DFT results

According to SCAN, Hf2NbCN2 (I4mm) (remark: doubtful: it includes the strain energy of another functional's geometry) has a heat of formation of -1.4 eV per atom.

At the r²SCAN level, ZrTi4Nb3N8 (R3m) (at 10 GPa) shows a mean atomic volume of 10 Å³/atom.

At the GGA-PBE level, a two-dimensional crystal of lead monoxide shows an E_vac − E_VBM of 4.5 eV.

According to HSE06, SnSi3 (R3m) (+0.75% biaxial strain in the (0001) plane) has a calculated direct band gap of 0.572 eV.

In the lab, Co2SiO4 (Pnma) shows a volume of 10.62 Å³/atom (diffraction). At the LDA level, cobalt(II) orthosilicate (I-42m) shows a mean atomic volume of 12 Å³/atom.

According to PET-OMat-S (machine-learned potential), B1 titanium monocarbide (+3% biaxial strain in the (111) plane, other dimensions held) has an E_strain of 30.86 meV atom⁻¹ and a mean in-plane normal stress in the tension-positive convention of 15.49 GPa.

According to GGA-PBE, Zn3Ge3P4F4 (Imm2) (at 6 GPa) has a density of 4.678 g/cm3, a mean nearest-neighbour distance of 2.286 Å, a minimum first-shell coordination distance d_min of F of 2.194 Å and a relative volume change of -19.04 %.

According to GGA-PBEsol, LaN3O6 (R3m) (-3.6% biaxial strain in the (0001) plane) has an E_strain of 8.392 meV atom⁻¹ and a mean in-plane normal stress in the tension-positive convention of -2.394 GPa.

At the r²SCAN level, HfTiMo2C4 (C2/m) shows a DOS within ~0.2 eV of E_F of 0.313 states/eV per atom.

According to GGA-PBEsol, Co2Pd3Ni3Ge8 (Pm) has a calculated bandgap energy of 0.0 eV.

At the Stillinger-Weber (force field) level, Cd6S3Se2Te (P31m) (+3% uniaxial strain along [1-100]) shows an E_strain of 6.220 meV atom⁻¹ and a uniaxial stress (tension positive) of 2.423 GPa.

At the GGA-PBE level, Ti2NbMoSi8 (Pmm2) shows a DOS within ~0.4 eV of E_F of 0.415 states/eV per atom.

At the GGA-PBE level, CdZn6O7 (Imm2) shows a directional harmonic mean hole mass ⟨1/m_h*⟩⁻¹ of 0.255 m₀.

At the HSE06@PBE level, NaAsF4 (R-3m) shows a calculated direct band gap of 5.366 eV.

At the MACE-MPA-0 (machine-learned potential) level, Ba3ZnP2O (P4/mmm) shows a mean atomic volume of 31 Å³/atom.

According to GGA-PBEsol, AlNbO4 (P-4m2) has a density of 5.232 g/cm3, a mean nearest-neighbour distance of 1.901 Å, a lattice parameter along the a axis of 3.377 Å, a length of lattice vector c of 5.118 Å and an average distance from the Al site to its 4 nearest neighbors of 1.901 Å.

According to WC, Al2PSb (R3m) has a directional harmonic mean hole mass ⟨1/m_h*⟩⁻¹ of 0.215 m₀.

At the LDA level, manganous pyrophosphate (P21/c) (-1.6% biaxial strain in the (001) plane) (remark: not the ground state) shows a net magnetic moment μ of 0.9 μB/atom.

At the AM05 level, titanium orthosilicate (Cmmm) shows an electron effective mass of 0.83 m₀.

At the LDA+SOC level, Li2ZrTeO6 (R3) (+1.6% biaxial strain in the (0001) plane, other dimensions held) shows an E_strain of 4.877 meV atom⁻¹ and a mean in-plane normal stress in the tension-positive convention of 4.510 GPa.

According to LDA (VWN), AlBNAs (P-6m2) (+1% biaxial strain in the (0001) plane, other dimensions held) (remark: doubtful) has a directional harmonic mean hole mass ⟨1/m_h*⟩⁻¹ of 1.002 m₀.

According to GGA-PBEsol, Cr3MnTe4 (P2/m) has a DOS within ~0.2 eV of E_F of 0.613 states/eV per atom, a spin polarization near E_F of 15.99 % and a highest spin magnetic moment among all atomic sites of 3.736 Bohr magnetons.

According to GGA-PBE, MgZnO2 (I-42d) has an elastic stiffness coefficient c33 of 154.0 GPa and an elastic stiffness coefficient c44 of 71.38 GPa.

According to LDA, Mn2AlB2 MAB phase (Cmmm) has a net magnetic moment μ of 0.1 μB/atom.